DFT results

DFT-r2SCAN gives MnPt7 (I4/mmm) (under uniaxial strain of +2.25% in the [001] direction) a theoretical VBM–CBM gap of 0.00 eV.
DFT-r2SCAN gives Cs2SCl2Br4 (I4/mmm) an electron band mass of 0.52 m_0.
DFT-HSE06 predicts that ordered SnSe0.5Te0.5 (Pmn21) has a theoretical min. direct gap of 1.169 eV.
SevenNet-l3i5 (machine-learned potential) predicts that Cr2W5 (C2/m) has an atomic volume of 15.0 Å³/atom.
HLE17 predicts that BaCa5O6 (C2/m) has a theoretical VBM–CBM gap of 4.19 eV.
rVV10 gives C10H6Cl2N2O4 (P-1) (under biaxial strain of -2% in the (001) plane) an E(ε) − E(0) of 0.829 meV atom⁻¹ and an average in-plane stress (tensile positive) of -0.652 GPa.
DFT-r2SCAN gives CdPb4S4Se (R3m) (under uniaxial strain of +0.75% in the [11-20] direction) a mean transverse strain ε_trans of -0.252 %.
DFT-r2SCAN gives Fe5Si (P-3m1) a density of states within about 0.2 eV of the Fermi energy of 0.638 states/eV per atom, a spin polarization near the Fermi level of -45.94 % and a maximum local spin moment of 2.671 Bohr magnetons.
DFT-PBEsol gives CsScH2P2O8 (P21/c) (under uniaxial strain of +1.5% in the [100] direction) a total (electronic + ionic) dielectric constant of 8.8.
r2SCAN+D3(BJ) predicts that Ga3B5N5P3 (P3m1) has a density of states within about 0.4 eV of the Fermi energy of 0.264 states/eV per atom.
DFT-r2SCAN predicts that UO2F2 (R-3m) has a theoretical min. direct gap of 2.704 eV.
DFT-r2SCAN gives Hf3C2Sb (P63/mmc) (+0.75% biaxial strain in the (0001) plane) an atomic volume of 15.8 Å³/atom.
DFT-HSE06 gives Cu2MgI4 (Cmmm) a theoretical VBM–CBM gap of 1.07 eV.
r2SCAN+rVV10 predicts that alpha-GeSe (under uniaxial strain of -1.5% in the [010] direction) has an electron band mass of 0.25 m_0.
DFT-HSE06 gives Cu2CdSnTe4 (Aem2) a theoretical VBM–CBM gap of 0.00 eV.
r2SCAN+D3(BJ) predicts that C20H16Br4FeS8Se8 (P-1) (under biaxial strain of -0.8% in the (010) plane) has an atomic volume of 15.6 Å³/atom.
optB88-vdW gives YLuN2 (P-3m1) (at 16 GPa) an atomic volume of 13.0 Å³/atom.
DFT-PBEsol predicts that GdGa2 (P6/mmm) (under uniaxial strain of +3% in the [1-100] direction) has a mean transverse strain ε_trans of -0.947 %.
DFT-PBEsol gives CaNbB4 (P6/mmm) an atomic volume of 10.3 Å³/atom.
DFT-HSE06 predicts that Ti2NbVO8 (P2/m) (under biaxial strain of +1.5% in the (001) plane) has a total magnetic moment per atom of 0.17 μ_B/atom.
rigid-ion Morse (force field) predicts that SrMg2Ti2O7 (Cm) (Cm chemical order, 50% hetero-pairs) (remark: doubtful) has an energy relative to the Imm2 ordering of 151.6 meV atom⁻¹.
vdW-DF-cx predicts that MgCaSTe (Amm2) (remark: doubtful: it includes the strain energy of another functional's geometry) has an enthalpy of formation of -1.52 eV per atom.
DFT-r2SCAN gives La5Ga3 (P63/mcm) an atomic volume of 31.3 Å³/atom. As measured, La5Ga3 (P4/ncc) has a volume of 30.02 Å³/atom (diffraction).
PET-MAD-S 1.6 (machine-learned potential) predicts that Mg2CdSe2Te (Cmc21) has an atomic volume of 29.3 Å³/atom.
DFT (LDA) gives LaCu2AsP (Cmmm) a density of states within about 0.4 eV of the Fermi energy of 0.371 states/eV per atom.
DFT-r2SCAN gives Co2Pt (Cmcm) (moments aligned ↑↑↓↓) a maximum local spin moment of 1.994 Bohr magnetons and an energy referenced to the solution from a parallel initial spin alignment of 218.4 meV per Co atom.
MACE-MPA-0 (machine-learned potential) gives CaTiRhP2 (I-4m2) an enthalpy of formation of -1.04 eV per atom.
r2SCAN+rVV10 predicts that Fe3CoNi8 (Cmmm) (under biaxial strain of +0.5% in the (001) plane) has a theoretical VBM–CBM gap of 0.00 eV.
DFT-r2SCAN predicts that Cd4Sb2Se (I4/mmm) (on the lattice of Cd4Sb2S) has a density of states within about 0.2 eV of the Fermi energy of 0.383 states/eV per atom.
SevenNet-0 (machine-learned potential) predicts that TiNbMn2 (P4/mmm) (remark: without LO-TO splitting) has a top zone-centre optical mode of 284 cm^-1.
DFT-HSE06 gives ScAgV2O7 (C2) (-1.6% uniaxial strain along [100]) an atomic volume of 13.8 Å³/atom.
rev-vdW-DF2 predicts that SnAs4Se7 (P-3m1) has a volumetric mass density of 5.688 g/cm3, an average nearest-neighbor distance ⟨dNN⟩ of 2.728 Å, a lattice parameter a of 3.875 Å, a lattice parameter c of 21.80 Å and a mean bond length between the As site and its 6 nearest neighbours of 2.748 Å.